* CaMgPt2Al in I-4m2, tetragonal: DFT-HSE06 volume per atom 19.6 Å^3/atom
* Mg6GeO8 in Fm-3m, at 3 GPa: DFT-r2SCAN volume per atom 9.6 Å^3/atom
* BaSr2In4O9 in R32, rhombohedral: DFT-PBEsol volume per atom 14.8 Å^3/atom
* indium monotelluride (InTe) in R3m, rhombohedral: r2SCAN+D4 volume per atom 36.3 Å^3/atom [experiment: InTe (Fm-3m): volume 29.22 Å³/atom (diffraction)]
* ZrSn2S4Se2 in P3m1, at 1 GPa: HSE06+D3(BJ) volume per atom 21.9 Å^3/atom
* Ti6HfNb2In3 in Cmmm, orthorhombic, ε_biax = +1.2% in the (001) plane: PET-OMat-S (machine-learned potential) volume per atom 19.1 Å^3/atom
* MnPd3 in R-3m: MACE-MPA-0 (machine-learned potential) volume per atom 15.4 Å^3/atom [experiment: MnPd3 (I4/mmm): volume 14.83 Å³/atom (diffraction)]
* ZrNiAuAl in P-6m2, hexagonal: EAM (force field) volume per atom 17.8 Å^3/atom